First-principles data

InAl3P4 (space group R3m), on the lattice of InAl3As4 by B3LYP -> calculated band gap 2.52 eV
tetragonal W2RuAl5 (space group P4/mmm) by DFT (PBE) -> volume 15.2 Å³/atom
tetragonal ScInN2 (space group P-4m2), biaxial ε∥ = -0.5%, (001) plane by DFT (PBEsol) -> longitudinal speed of sound in a polycrystal 6.167 km/s, transverse speed of sound in a polycrystal 2.869 km/s, elastic Debye temperature 392.5 K
trigonal HgCd2S3 (space group P3m1) by DFT (PBEsol) -> calculated band gap 0.32 eV
tetragonal In2GaAsSb2 (space group I-4m2) by DFT (r2SCAN) -> density 5.548 g/cm³, mean distance to the nearest neighbour 2.672 Å, lattice constant a 4.428 Å, lattice constant c 18.86 Å, mean distance from the Ga site to its 4 nearest neighbours 2.673 Å
GaP (gallium(III) phosphide), biaxial ε∥ = -0.8%, (001) plane by HSE06@PBE -> calculated band gap 2.17 eV; vs measured: unstrained GaP (cubic, F-43m): band gap = 2.26 eV (300 K)
rhombohedral HfSiC2 (space group R3m), -2% [0001] uniaxial strain by DFT (PBEsol) -> calculated band gap 1.19 eV
MgAgAs-type LuAuSn by optB88-vdW -> volume 24.6 Å³/atom; vs measured: volume = 23.58 Å³/atom (diffraction)
cubic MoCu2Al (space group F-43m) by DFT (r2SCAN) (remark: doubtful) -> Drude plasma energy (mean over directions) 4.456 eV, resistivity times mean free path, ρλ (mean over directions) 13.25 10⁻¹⁶ Ω m²
orthorhombic TiNi (nickel titanium) (space group Cmcm), in the unit cell of ZrNi by DFT (PBEsol) -> density of states within about 0.2 eV of the Fermi level 0.967 states/eV per atom, mean Fermi velocity 2.114 10⁵ m/s, Drude plasma energy (mean over directions) 2.974 eV, resistivity times mean free path, ρλ (mean over directions) 14.56 10⁻¹⁶ Ω m²
rhombohedral GeC (germanium carbide) (space group R-3m), +3% [1-100] uniaxial strain by DFT (PBEsol) -> hole mass (harmonic mean over directions) 0.294 m_e, energy relative to the unstrained cell 11.40 meV/atom, uniaxial stress, positive in tension 10.28 GPa
cubic Na4I3F (space group Pm-3m) by DFT (r2SCAN) (remark: doubtful: it includes the strain energy of another functional's geometry) -> energy of mixing from NaI and NaF in the Fm-3m structure 215.6 meV/atom